{"compound": "Co2EuAs2", "space_group": "I4/mmm", "method": "DFT-PBE", "V/N [Å³ per atom]": 17}
{"compound": "2H-WSSe", "space_group": "P63mc", "method": "DFT (LDA)", "V/N [Å³ per atom]": 18}
{"compound": "FeNiK2F7", "space_group": "Imma", "method": "PBE+U", "V/N [Å³ per atom]": 15}
{"compound": "Pt2CuAl6", "space_group": "I4/mmm", "system": "-0.75% biaxial strain in the (001) plane", "method": "MACE-MPA-0 (machine-learned potential)", "V/N [Å³ per atom]": 17}
{"compound": "diamond (C)", "method": "WC", "V/N [Å³ per atom]": 6, "experimental value": "volume 5.67 Å³/atom (313 K, diffraction)"}
{"compound": "Cd2SSe", "space_group": "P4/mmm", "method": "DFT-PBE", "V/N [Å³ per atom]": 22}
{"compound": "La2O3", "space_group": "R-3c", "method": "DFT-PBE", "V/N [Å³ per atom]": 18, "experimental value": "La2O3 (Ia-3): volume 18.62 Å³/atom (diffraction)"}
{"compound": "KBr", "space_group": "Pm-3m", "method": "DFT-PBEsol", "V/N [Å³ per atom]": 30, "experimental value": "KBr (Fm-3m): volume 35.69 Å³/atom (diffraction)"}
{"compound": "Al7InN8", "space_group": "Cm", "method": "DFT-PBEsol", "V/N [Å³ per atom]": 11}
{"compound": "Al3Cu2Ag2", "space_group": "I4mm", "system": "(001) biaxial strain, ε = +0.5%", "method": "SevenNet-l3i5 (machine-learned potential)", "remark": "doubtful: it relaxed to a cell whose proportions differ from the given one's by over 8%", "V/N [Å³ per atom]": 15}
{"compound": "Al2Co3GeO8", "space_group": "Imm2", "system": "-1.5% strain applied along the [100] axis", "method": "DFT-PBEsol", "V/N [Å³ per atom]": 10}
{"compound": "Ni4Ta5Si4", "space_group": "I4/m", "method": "DFT-PBE", "V/N [Å³ per atom]": 14}